## Hf2V4AsP in Amm2, 1 + 1 superlattice
r2SCAN-L results
calculated band gap: 0.00 eV

## hexagonal yttrium sesquioxide in P-3m1
PBEsol results
elastic constant C44: 87.55 GPa
Poisson's ratio (Hill average): 0.347
longitudinal speed of sound in a polycrystal: 6.234 km/s
transverse speed of sound in a polycrystal: 3.014 km/s
elastic Debye temperature: 426.2 K
lab value: Y2O3 (Ia-3): Poisson's ratio = 0.3, longitudinal speed of sound = 6.876 km/s (polycrystal, 99.99% dense, ultrasonic pulse-echo), transverse speed of sound = 3.712 km/s (polycrystal, 99.7% dense, ultrasonic); Y2O3 (bixbyite, Ia-3): Debye temperature = 460 K